{"formula": "GeSi5", "sg": "C222", "case": "+3% biaxial strain in the (001) plane", "xc": "DFT-r2SCAN", "volume [Å³ per atom]": 21.3}
{"formula": "Ti5Ta4", "sg": "I4/mmm", "xc": "LDA (VWN)", "density of states within about 0.2 eV of the Fermi level [states/eV per atom]": 1.908}
{"formula": "fergusonite NbGdO4", "case": "+3% biaxial strain in the (001) plane", "xc": "DFT-PBEsol", "lattice constant a [Å]": 7.265, "lattice constant b [Å]": 11.36, "lattice constant c [Å]": 5.135, "density [g/cm³]": 6.788, "mean distance to the nearest neighbour [Å]": 1.952, "shortest distance from O to its first shell of neighbours [Å]": 1.860, "measured": "NbGdO4 (C2/c): b = 11.09 Å (diffraction, on the paper's own axes)"}
{"formula": "C6H22Br4N2Sn", "sg": "P-1", "xc": "vdW-DF-cx", "hole mass (harmonic mean over directions) [m_e]": 2.540}
{"formula": "SnPt2SrGe", "sg": "P4/nmm", "xc": "DFT-r2SCAN", "lattice constant a [Å]": 4.528, "lattice constant c [Å]": 10.35, "density [g/cm³]": 10.47, "mean distance to the nearest neighbour [Å]": 2.715}
{"formula": "SnB2Te4", "sg": "I422", "xc": "DFT-r2SCAN", "computed smallest direct gap [eV]": 1.151}
{"formula": "Ga2SbBi", "sg": "P-4m2", "xc": "LC-ωPBE", "computed smallest direct gap [eV]": 4.224}
{"formula": "rhombohedral Al4C3", "case": "+1.12% shear strain between [0001] and [11-20]", "xc": "DFT-HSE06", "mean distance to the nearest neighbour [Å]": 1.959, "shortest distance from C to its first shell of neighbours [Å]": 1.913, "longest distance from C to its first shell of neighbours [Å]": 2.172}
{"formula": "MnTiF6", "sg": "R-3", "xc": "SCAN", "remark": "doubtful", "hole mass (harmonic mean over directions) [m_e]": 1.930}
{"formula": "CaRh3Ge2", "sg": "P6/mmm", "case": "-1% uniaxial strain along [0001]", "xc": "DFT (LDA)", "remark": "doubtful: the k-mesh, or the interpolation on it, may be too coarse", "density of states within about 0.2 eV of the Fermi level [states/eV per atom]": 0.319}
{"formula": "Cu2Ni3Co3", "sg": "Pmn21", "case": "+1.5% shear strain between [010] and [100]", "xc": "DFT-PBEsol", "computed band gap [eV]": 0.00}
{"formula": "Hg2TlCsSb2", "sg": "P-3m1", "xc": "MACE-MPA-0 (machine-learned potential)", "shear modulus (Hill average) [GPa]": 10.74, "Young's modulus (Hill average) [GPa]": 27.38, "elastic constant C11 [GPa]": 50.52, "elastic constant C12 [GPa]": 24.38, "elastic constant C13 [GPa]": 11.96, "elastic constant C33 [GPa]": 17.77}
{"formula": "As2SeS2O2", "sg": "C2/c", "xc": "MACE-MPA-0+D3(BJ) (machine-learned potential)", "bulk modulus [GPa]": 28}
{"formula": "V2PtS2Se4", "sg": "C2/m", "xc": "r²SCAN+D3(BJ)", "formation energy [eV per atom]": -0.70}
{"formula": "MnY2S4", "sg": "Fd-3m", "case": "+2% uniaxial strain along [001]", "xc": "DFT-HSE06", "largest spin moment on one atom [μB]": 4.306}
{"formula": "Al2Si2O7", "sg": "Fd-3m", "xc": "DFT-PBEsol", "shear modulus (Hill average) [GPa]": 98.19, "Young's modulus (Hill average) [GPa]": 262.5, "elastic constant C11 [GPa]": 595.0, "elastic constant C12 [GPa]": 104.5, "elastic constant C44 [GPa]": 47.33}
{"formula": "Mg2AlTaO6", "sg": "R3", "xc": "r²SCAN+rVV10", "remark": "doubtful: it includes the strain energy of another functional's geometry", "formation energy [eV per atom]": -3.22}
{"formula": "Mg6Se5S", "sg": "P-62m", "xc": "MACE-MPA-0 (machine-learned potential)", "volume [Å³ per atom]": 20.6}
{"formula": "ordered MgS0.25Se0.75", "sg": "Amm2", "xc": "DD-r²SCANH", "computed band gap [eV]": 4.53}
{"formula": "LaFeSi", "sg": "P4/nmm", "case": "-3% biaxial strain in the (100) plane", "xc": "DFT-HSE06", "computed band gap [eV]": 0.00}
{"formula": "AlTiN2", "sg": "P3m1", "xc": "DFT-PBEsol", "density of states within about 0.4 eV of the Fermi level [states/eV per atom]": 0.473}
{"formula": "NiMgGe2", "sg": "Cmcm", "xc": "r²SCAN+rVV10", "volume [Å³ per atom]": 16.3}
{"formula": "GaCoFeRu", "sg": "P-42m", "xc": "v2-sregTM", "net magnetic moment [μB per atom]": 1.06}
{"formula": "Ni3FeB4", "sg": "Pmm2", "xc": "DFT-PBEsol", "lattice constant a [Å]": 2.870, "lattice constant b [Å]": 2.978, "lattice constant c [Å]": 7.307, "density [g/cm³]": 7.318, "mean distance to the nearest neighbour [Å]": 1.944}